Simulation summary

K2ScRuO6 in Fm-3m, on the lattice of K2LaRuO6; PBEsol; DOS near E<sub>F</sub> (about ±0.2 eV): 0.484 states/eV per atom
TaVSiC3 in P3m1; PET-OMat-S (machine-learned potential); C<sub>44</sub>: 37.37 GPa; VRH Poisson's ratio: 0.348; longitudinal sound velocity v<sub>l</sub> (polycrystalline): 6.461 km s⁻¹; transverse elastic wave velocity in the polycrystal: 3.119 km s⁻¹; Debye temperature Θ<sub>D</sub> from the average sound velocity: 454.7 K
Cd2Sn2As2BiSb in C2, at 1 GPa; r²SCAN; lowest optical phonon frequency at Γ (imaginary shown as negative): 31.41 1/cm
yttrium orthoniobate in P2/c, +2.4% uniaxial strain along [100], other dimensions held; CHGNet 0.3.0 (machine-learned potential) (remark: without LO-TO splitting); highest Γ-point phonon frequency: 728 1/cm; vs observed: unstrained YNbO4 (M fergusonite (monoclinic), C2/c): highest zone-centre phonon = 832 cm⁻¹ (Raman-active modes only, Raman spectroscopy)
GaAuLaBa in F-43m; MS-PBEl; DOS near E<sub>F</sub> (about ±0.2 eV): 0.716 states/eV per atom; mean carrier speed at the Fermi energy: 4.971 10⁵ m/s
C49 hafnium disilicide, at 4 GPa; HSE06 (remark: without LO-TO splitting); highest Γ-point phonon frequency: 465 1/cm
CoGeN<sub>2</sub> in P6<sub>3</sub>/mmc; HSE06; lowest optical phonon frequency at Γ (imaginary shown as negative): 77.72 1/cm
Ga<sub>2</sub>Rh<sub>3</sub>Nb in P4/mmm; PET-OMat-S (machine-learned potential); V/N: 14.6 A^3/atom
Al<sub>3</sub>Pd<sub>2</sub>Y in P6/mmm, +3% biaxial strain in the (10-10) plane; PBEsol; computed electronic band gap: 0.00 eV
zinc-blende ZnO, -2.4% uniaxial strain along [110], other dimensions held; PBEsol; computed electronic band gap: 0.61 eV; vs observed: unstrained ZnO (zinc blende, F-43m): band gap = 3.27 eV
GaYI<sub>4</sub> in C2/m; r2SCAN+rVV10; computed electronic band gap: 1.37 eV
ordered Hg<sub>0.4</sub>Zn<sub>0.6</sub>S<sub>0.4</sub>Te<sub>0.6</sub> in Imm2, -1% uniaxial strain along [100]; HSE06; computed electronic band gap: 0.64 eV
iron palladium in I4<sub>1</sub>/amd, +1% biaxial strain in the (001) plane, other dimensions held; PET-OMat-S (machine-learned potential) (remark: without LO-TO splitting); highest Γ-point phonon frequency: 210 1/cm
Al<sub>3</sub>GaBAs<sub>5</sub> in R3m; GW (G0W0 from r2SCAN); computed E<sub>g</sub> (direct): 1.102 eV
akimotoite (magnesium metasilicate) in R-3; r2SCAN+D3(BJ); V/N: 8.7 A^3/atom; vs observed: volume = 8.75 Å³/atom (diffraction)
CdZr<sub>3</sub>C in Pm-3m; r2SCAN+rVV10; enthalpy of formation: -0.56 eV/atom
AlCuHf<sub>2</sub> in Pmmm; PBEsol; computed electronic band gap: 0.00 eV
AlMn<sub>3</sub>Cr<sub>2</sub> in P4/mmm, +3% biaxial strain in the (001) plane; r²SCAN; out-of-plane strain ε<sub>⊥</sub> for the (001) orientation: -1.768 %
Pt6Te3Se in R3; HSE06; V/N: 20.4 A^3/atom
β-cristobalite SiO2 in I-42d, +4.5% biaxial strain in the (110) plane; Tersoff (force field); strain-induced change in total energy: 20.80 meV atom⁻¹; direction-averaged in-plane stress σ<sub>ip</sub> (positive for tension): 4.660 GPa
In<sub>2</sub>ScTe<sub>2</sub>S<sub>2</sub> in Cm; PET-OMAD-S (machine-learned potential) (remark: without LO-TO splitting); highest Γ-point phonon frequency: 272 1/cm
Pt<sub>2</sub>W in I4/mmm; r²SCAN (remark: without LO-TO splitting); highest Γ-point phonon frequency: 178 1/cm
orthorhombic diantimony trisulfide; DSH; computed electronic band gap: 1.83 eV; vs observed: band gap = 1.7 eV (orthorhombic, 300 K)
ordered Mg<sub>0.5</sub>Zn<sub>0.5</sub>SiP<sub>2</sub> in I-4; N12; reciprocal of the direction-averaged inverse hole effective mass: 0.346 mₑ